Computed values

Task: estimate the DFT-HSE06 result for K3CuMg2F9 [C2/m].
Answer: theoretical electronic band gap 4.48 eV

Q: What does DFT-HSE06 give for TaZrN [P4/nmm]?
A: The theoretical electronic band gap is 0.00 eV.

Task: estimate the DFT-HSE06 result for β-V2O5P [I41/amd].
Answer: theoretical electronic band gap 0.00 eV
In experiments on V2O5P (C2/c), the band gap is 0.48 eV (thermal activation of resistivity).

Q: What does DFT-HSE06 give for CdCs3Br5 [I4/mcm]?
A: The theoretical electronic band gap is 4.35 eV.

Task: estimate the DFT-r2SCAN result for Cr8WTa3 [P3m1].
Answer: theoretical electronic band gap 0.00 eV

Task: estimate the DFT-HSE06 result for CrY6Ge2S14 [P1].
Answer: theoretical electronic band gap 1.75 eV

Task: estimate the r²SCAN+rVV10 result for Bi2Y3As [I4/mmm].
Answer: theoretical electronic band gap 0.00 eV

Q: What does DFT-HSE06 give for AuSbF6 [Fm-3m]?
A: The theoretical electronic band gap is 2.07 eV.

Q: What does DFT-HSE06 give for CH7F5N4Zr [Pnma]?
A: The theoretical electronic band gap is 6.11 eV.

Q: What does DFT-r2SCAN give for CrLi2S3 [C2/c]?
A: The theoretical electronic band gap is 0.00 eV.

Q: What does r²SCAN+rVV10 give for PdLaSb [P63/mmc]?
A: The theoretical electronic band gap is 0.00 eV.

Task: estimate the DFT-HSE06 result for TbTlSe2 [R-3m] (remark: 4f levels left out).
Answer: theoretical electronic band gap 1.72 eV

Q: What does r²SCAN+rVV10 give for Fr2NaAsBr6 [Fm-3m]?
A: The theoretical electronic band gap is 2.71 eV.

Q: What does DFT-r2SCAN give for Cu3Pt2Pd2 [C2/m]?
A: The theoretical electronic band gap is 0.00 eV.

Q: What does DFT-HSE06 give for Cs2TcCl5F [I4mm]?
A: The theoretical electronic band gap is 3.41 eV.

Task: estimate the DFT-HSE06 result for Pd2BaGeSe4 [I-42m].
Answer: theoretical electronic band gap 0.00 eV

Q: What does DFT-HSE06 give for RbNaTiBr6 [P312]?
A: The theoretical electronic band gap is 2.93 eV.

Task: estimate the DFT-HSE06 result for K2Sb4O11 [C2/m].
Answer: theoretical electronic band gap 3.88 eV

Task: estimate the DFT-HSE06 result for C8H8O2 [P-1].
Answer: theoretical electronic band gap 4.06 eV

Task: estimate the DFT-r2SCAN result for TaCaNaO4 [Cmcm].
Answer: theoretical electronic band gap 4.65 eV

Task: estimate the DFT-HSE06 result for PaTh2Ce3N6 [C2/m].
Answer: theoretical electronic band gap 0.00 eV

Q: What does DFT-HSE06 give for MnC10O2N8H8 [P-1]?
A: The theoretical electronic band gap is 2.58 eV.

Task: estimate the DFT-HSE06 result for SnMnS4 [P2/m].
Answer: theoretical electronic band gap 0.95 eV

Task: estimate the r²SCAN+U+rVV10 result for VCrTlCl6 [P-31c].
Answer: theoretical electronic band gap 0.90 eV

Q: What does DFT-HSE06 give for RuAgBa2O6 [Pmmn]?
A: The theoretical electronic band gap is 0.73 eV.

Q: What does DFT-HSE06 give for PtNiCuS4 [Imma]?
A: The theoretical electronic band gap is 0.00 eV.

Q: What does DFT-HSE06 give for SnCd2Rb3F9 [P-3m1]?
A: The theoretical electronic band gap is 3.34 eV.

Q: What does DFT-HSE06 give for CoLaAs2 [Cmmm]?
A: The theoretical electronic band gap is 0.00 eV.

Task: estimate the DFT-r2SCAN result for Pd12Bi3Te [P4/mmm].
Answer: theoretical electronic band gap 0.00 eV

Q: What does DFT-HSE06 give for AuTa2F12 [P-1]?
A: The theoretical electronic band gap is 3.19 eV.

Q: What does DFT-HSE06 give for K2FeF5 [Pnma]?
A: The theoretical electronic band gap is 5.22 eV.

Q: What does DFT-HSE06 give for LaNiO3 [R-3c]?
A: The theoretical electronic band gap is 0.00 eV.
As measured, it has a band gap of 0 eV (a metal, no gap).